Simulation summary

Al2NiSc (Cmcm) was studied in HSE06 (remark: not checked against measurements), where its resistivity–mean free path product for transport along a, constant-λ approximation equals 11.7 ×10⁻¹⁶ Ω m², its ρ₀λ product along b (constant mean free path approximation) equals 16.2 ×10⁻¹⁶ Ω m², its ρ₀λ product along c (constant mean free path approximation) equals 23.8 ×10⁻¹⁶ Ω m² and its directionally averaged resistivity–mean free path product, constant-λ approximation equals 15.9 ×10⁻¹⁶ Ω m².

Within PBE0-D3(BJ) on r²SCAN+rVV10 geometries, the reaction Si-C + HBr → Si-Br + H-C of one molecule with one Si-C bond in SiBCN (amorphous, 8 at% H, model formula Si$_{28}$B$_{24}$N$_{54}$C$_8$H$_{10}$) (representative scissile bond of 1.96 Å, attacked Si center bearing 3 N and 1 C, departing C bearing 1 B and 3 Si, angled 80°, 108° and 134° from that bond) (remark: the same calculation in r2SCAN+rVV10 missed its lab check on reaction energies; the glass is a bond-switching model; other bonds change too; this glass's gap and easiest reactions may be those of defects; the molecule splits at another bond first) is found to have a ΔE$_r$ with respect to the isolated gas molecule and the empty glass host (exothermic if < 0) of -1.98 eV.

an isolated pair of neutral Nb and Tc atoms (lowest electronic state found, spin-unrestricted) was studied in scalar-relativistic Hartree-Fock (remark: unlike r2SCAN's), where its net number of unpaired spins at a separation of 0.35 Å equals 2, its net number of unpaired spins at a separation of 0.45 Å equals 4, its net number of unpaired spins at a separation of 0.6 Å equals 0.00 and its net number of unpaired spins at a separation of 0.7 Å equals 0.00.

Within r²SCAN+rVV10, the reaction Co* + 2 Hhfac(g) → Co vacancy holding 2 H + Co(hfac)2(g) at a top Co atom (originally bonded to 5 O) on bare CoO(100) surface (in-plane supercell area: 1.42 nm2) (remark: this method missed its lab check on which materials etch; a structure isn't fully relaxed; another spin state is close in energy) is found to have an overall reaction energy, normalised to the number of atoms removed of -0.76 eV.

Within r²SCAN+rVV10, the reaction Si2H6(g) → Si2H5* + H* (dissociative adsorption) at the two atoms of one dimer (bare Ge and bare Ge) on clean silicon(001)-2×1 with its top two layers of germanium (2.36 nm² simulation cell) (remark: this method missed its lab check on barriers) is found to have an activation energy with respect to the adsorbed reactant of 0.54 eV, an apparent barrier referenced to separated reactants of -0.01 eV, an E$_a$,rev of 1.76 eV and an overall reaction barrier, maximum energy rise from any state to a subsequent state of 0.54 eV.

benzaldehyde adsorbed on Si(100)-(2×1), with one H on each dimer atom (coverage 0.85 per nm², reacted: C7H7O (with H from the surface, on Si)) was studied in HSE06-D3//r²SCAN+rVV10 (remark: not checked against measurements; other products may be lower), where its E$_{ads}$ for reactive adsorption from the gas phase (negative if exothermic) equals -1.87 eV.

Within a collision-limit estimate on r²SCAN-D4//PBE0-D3(BJ), the gas-phase reaction SbH2(SH) → SbH2 + SH (remark: not checked against measurements) is found to have a common logarithm of an upper bound on the high-pressure-limit rate constant in s⁻¹ at 200 °C of -9.8, a common logarithm of an upper bound on the high-pressure-limit rate constant in s⁻¹ at 300 °C of -5.2 and a common logarithm of an upper bound on the high-pressure-limit rate constant in s⁻¹ at 400 °C of -1.9.

Within RPBE, TiPt$_8$ (I4/mmm, no. 139) is found to have a unit-cell parameter a of 8.4615 Å and a c-axis lattice parameter of 3.962 Å. Measurements on TiPt8 (I4/mmm) find a = 8.312, c = 3.897 Å (diffraction).